Computed values

Crystal, Space group, Case, observed, Functional, Remark, Result
Cu2FeGaS4, I-42m, -, -, HSE06, -, calculated least direct gap 1.44 eV; calculated band gap with spin-orbit coupling 1.34 eV
Ca2GaSnN3, P-1, -, -, r2SCAN, -, calculated least direct gap 1.49 eV
SrMo2O7, P1, no spin, -, r2SCAN, -, calculated least direct gap 2.77 eV
cubic BaZrO3, Pm-3m, -, "smallest direct gap = 5.3 eV (cubic perovskite, Gamma-Gamma), density = 6.26 g/cm³ (cubic, theoretical density)", r2SCANh, -, calculated least direct gap 4.81 eV; density 6.22 g/cm³; energy above competing phases -53 meV/atom
Si3P2H6, I213, -, -, r2SCAN, -, calculated least direct gap 4.43 eV
DyFeO3, R3c, -, DyFeO3 (Pnma): band gap = 2.1 eV (nanostructure), HSE06, 4f levels left out, calculated least direct gap 4.03 eV
CrVTe4, P21/c, -, -, r2SCAN+rVV10, -, calculated least direct gap 0.23 eV
SrSn2O5, Pnma, -, -, r2SCAN+rVV10, -, calculated least direct gap 2.00 eV
K2HgSnTe4, I-42m, -, -, HSE06, -, calculated least direct gap 1.36 eV
Ni16O15(OH)2, P-3m1, -, -, r2SCAN+U+rVV10, -, calculated least direct gap 3.53 eV
SnPO3Cl3, P-1, -, -, HSE06, -, calculated least direct gap 4.78 eV
AgSbO3, C2/m, -, "AgSbO3 (Fd-3m): band gap = 2.3 eV (powder, spectroscopic ellipsometry)", r2SCANh, -, calculated least direct gap 1.56 eV; density 6.57 g/cm³; energy above competing phases 18 meV/atom
NiPtS2, Pmna, -, -, HSE06, -, calculated least direct gap 1.89 eV; density 7.64 g/cm³; energy above competing phases 80 meV/atom
CuCo2O3, R3m, -, -, r2SCAN+U, -, calculated least direct gap 1.70 eV
SrN2, Immm, -, -, r2SCAN, -, calculated least direct gap 0.81 eV
BiNiO2F, Imma, -, -, HSE06, -, calculated least direct gap 2.87 eV
YBi2SbTe6, P21/m, -, -, r2SCAN+rVV10, -, calculated least direct gap 0.90 eV
CaSO4, R3m, -, -, r2SCAN, -, calculated least direct gap 5.59 eV
La2CuSiN4, I-4, -, -, r2SCAN, -, calculated least direct gap 0.74 eV
BaV2O2F8, P6, no spin, -, HSE06, -, calculated least direct gap 5.71 eV; density 2.50 g/cm³
Fe9V3O16, P1, -, -, r2SCAN+U, -, calculated least direct gap 0.72 eV
SrSc2TiS6, Cmcm, -, -, r2SCAN, -, calculated least direct gap 1.45 eV
Mn2SiO6, Pnnm, -, -, HSE06, -, calculated least direct gap 2.80 eV; density 5.00 g/cm³; energy above competing phases 79 meV/atom
NaInO2, R-3m, -, band gap = 3.9 eV (powder), HSE06, -, calculated least direct gap 3.67 eV; calculated band gap with spin-orbit coupling 3.59 eV
LiCl, P42/mnm, -, "LiCl (Fm-3m): optical gap = 8.6 eV (lowest absorption peak), density = 2.07 g/cm³ (theoretical density)", PBE0, -, calculated least direct gap 8.03 eV; density 1.64 g/cm³
Ag4TeO5, I-4m2, -, -, HSE06, -, calculated least direct gap 1.96 eV
AsP, P213, -, "P0.5As0.5 (alloy, Cmce): band gap = 0.26 eV (absorption edge from polarised infrared reflection)", HSE06, -, calculated least direct gap 1.76 eV
Sr3VO5, I4/mcm, -, -, r2SCAN+U, -, calculated least direct gap 0.30 eV
BaCa4Te5, R-3m, -, -, r2SCAN+rVV10, -, calculated least direct gap 2.57 eV
LaPdSb, F-43m, -, -, HSE06, -, calculated least direct gap 1.34 eV
K5TbCu8F32, P422, -, -, HSE06, 4f levels left out, calculated least direct gap 4.07 eV
Ag4RuO5, P-1, -, -, r2SCAN, -, calculated least direct gap 0.46 eV